DFT results

Formula; Space group; System; Theory; Remark; Theoretical band gap [eV]; lab value
Mg₂SSe; P3m1, #156; -; HSE06; -; 3.89; -
MgCdZn2O4; P3m1; +2% uniaxial strain along [11-20]; LDA; -; 0.48; -
Ba2CaWO6; I4/m; -; PBE0@PBE; -; 5.47; band gap = 3.6 eV (powder, diffuse reflectance)
Nb₄CoS₈; P6₃/mmc, #194; -; HSEsol; -; 0.00; -
wurtzite ZnO; -; -2.4% equibiaxial strain in (0001); HSE06@PBE; -; 2.56; unstrained ZnO (wurtzite, P63mc): band gap = 3.2 eV
Na₂Pt; P6₃/mmc, #194; -; r2SCAN; doubtful: the gap is so narrow that the bands may be crossed or inverted; 0.14; -
TiNbAlC; P-6m2; +1.6% biaxial strain in the (0001) plane, other dimensions held; r2SCAN; -; 0.00; -
LiBiO3; R-3; -; GW (G0W0 from PBEsol); -; 2.21; LiBiO3 (Pccn): optical gap = 1.8 eV (diffuse reflectance)
W2CrMoO12; Imm2; -; PBE; -; 0.33; -
Ga5SbN4As2; P3m1; on the lattice of Ga5AlN4As2; PBEsol; -; 0.00; -
WSSe; -; 2D sheet, ε_biax = +1.5% in plane; PBEsol; -; 1.59; -
CdZn₄Se₅; R3m, #160; -; r2SCAN; -; 1.45; Cd0.2Zn0.8Se (alloy, zincblende, F-43m): band gap = 2.37 eV (film, 300 K, spectroscopic ellipsometry)
alpha-GeSe; Pnma; -0.8% biaxial strain in the (100) plane; GW (G0W0 from PBE); -; 0.71; unstrained GeSe (Pnma): band gap = 1.2 eV (optical)
W3MoO8; Imm2; -; PBE; -; 0.73; -
In₄Ga₃Sb₇; R3m, #160; R3m atomic arrangement with 14% mixed pairs; PBEsol; -; 0.00; -
BaCa3O4; C2/m; -1.5% biaxial strain in the (010) plane; HSE06@PBE; -; 4.67; -